DFT results

Crystal  Space group  Functional  Remark  Calculated bandgap energy [eV]  measured
LiCo₄AlO₈  F4̄3m  hybrid DFT (HSE06)  -  4.0  -
Tm₂AlGe₂  P4/mbm  DFT (r2SCAN)  4f levels left out  0.0  -
RbVMoO6  P1  DFT (r2SCAN)  -  2.6  -
Rb₂RhInH₆  Fm3̄m  DD-r²SCANH with spin-orbit coupling  -  1.6  -
MgIn₂Te₄  I4̄  hybrid DFT (HSE06)  -  2.0  -
SrCd₅  P6/mmm  DFT (r2SCAN)  -  0.0  -
Mg₂Zn₂Mo₅N₉  R3m  DFT-PBEsol  -  0.0  -
Ra₂AuTl  Pmma  DFT-PBEsol  -  0.0  -
HgGa2Se4  C2/m  HSE06+D3  -  0.9  HgGa2Se4 (I-4): band gap = 2.08 eV (experimental column of Table 2)
TlAg(CN)2  P4/mmm  hybrid DFT (HSE06)  -  3.2  -
Sc2RhZn3  R-3m  DFT (r2SCAN)  -  0.0  -
LiBr(ClO₂)  C2/m  r²SCAN+D4  -  1.8  -